Computed values

| Formula | Space group | Case | Method | Atomic volume [Å^3/atom] | experiment |
|---|---|---|---|---|---|
| copper diiodide | P4₂/nmc | - | LDA | 30.6 | - |
| platinum monosilicide | Pm3̄m | - | PET-OMAD-S (machine-learned potential) | 14.2 | PtSi (Pnma): volume 14.79 Å³/atom (diffraction) |
| δ2-molybdenum mononitride | - | - | PBE | 10.1 | MoN (P63mc): volume 10.01 Å³/atom (diffraction) |
| SnHfO₄ | I4₁/a | - | SevenNet-0 (machine-learned potential) | 11.6 | - |
| Cu₄CdS₅ | R3m | - | PET-OMAD-S (machine-learned potential) | 18.2 | - |
| Zr2Ni | I4/mcm | at 2 GPa | PET-OMAD-S (machine-learned potential) | 17.4 | Zr2Ni (I4/mcm) at ambient pressure: volume 18.47 Å³/atom (diffraction) |
| BiPrTe₂Cl₂ | P4mm | +1% [110] uniaxial strain | PBE+D3(BJ) | 27.5 | - |
| WTiO₅ | I4mm | - | PET-OMat-S+D3(BJ) (machine-learned potential) | 17.8 | - |
| caesium tetrafluoroaluminate | I4̄m2 | - | LDA | 16.8 | CsAlF4 (P-62m): volume 16.12 Å³/atom (diffraction) |
| niobium(III) nitride | Fm3̄m | - | PET-MAD-S 1.6 (machine-learned potential) | 10.8 | volume 10.50 Å³/atom (diffraction) |
| L10-ordered iron platinum | - | ε_biax = +1% in the (001) plane | LDA | 13.2 | unstrained FePt (P4/mmm): volume 13.70 Å³/atom (diffraction) |
| LaReSbBi | I4/mmm | - | PBE | 26.5 | - |
| In₅Pb₃ | C222 | - | PBEsol | 27.5 | - |
| InFe₂₂C₆ | Fm3̄m | - | PBE | 10.1 | - |
| VTi₃O₈ | C222 | -3% [100] uniaxial strain | PBEsol | 11.2 | - |
| Cu₂Ni | Immm | - | r2SCAN | 11.1 | - |
| WVN₂Se₂ | P4/mmm | ε_biax = -1.5% in the (001) plane | PBE+D3(BJ) | 13.7 | - |
| cuprous aluminum tetrabromide | C2/m | - | LDA | 23.2 | CuAlBr4 (P-42c): volume 29.04 Å³/atom (293 K, diffraction) |
| Ga₂NP | R3m | - | PBE | 16.2 | - |
| gallium(III) antimonide | - | - | SevenNet-l3i5 (machine-learned potential) | 29.3 | - |
| Li2BiAsF12 | P-1 | - | PET-MAD-S 1.6 (machine-learned potential) | 12.5 | - |
| Na₆SiWO₈ | P2 | - | PET-OMat-S (machine-learned potential) | 12.3 | - |
| Ga₂AlP₃ | I4̄m2 | - | SevenNet-l3i5 (machine-learned potential) | 20.8 | - |
| NiAs-type ferrous telluride | - | -1% [0001] uniaxial strain | MACE-MPA-0 (machine-learned potential) | 18.4 | unstrained FeTe (P63/mmc): volume 17.67 Å³/atom (diffraction) |
| NiMgAsCl | P6̄m2 | - | PBEsol | 20.6 | - |
| HfZr3CN3 | R3m | +2.4% biaxial strain in the (0001) plane | r2SCAN | 12.6 | - |
| WSiC2 | P63mc | at 5 GPa | PET-OMat-S (machine-learned potential) | 11.5 | - |
| Sc2AlN3 | P-3m1 | - | PBEsol | 10.2 | - |
| NiPt₂CoSi₄ | Pm | ε_biax = -2% in the (010) plane | rev-vdW-DF2 | 13.4 | - |
| CsSnI2Br perovskite | P4/mmm | - | PBEsol | 43.9 | - |
| cobalt metal | Fm3̄m | - | PBEsol | 10.4 | volume 11.13 Å³/atom (291 K, diffraction) |
| AlTaO4 | C2/m | -3% biaxial strain in the (001) plane | PBEsol | 11.3 | unstrained AlTaO4 (C2/m): volume 11.73 Å³/atom (diffraction) |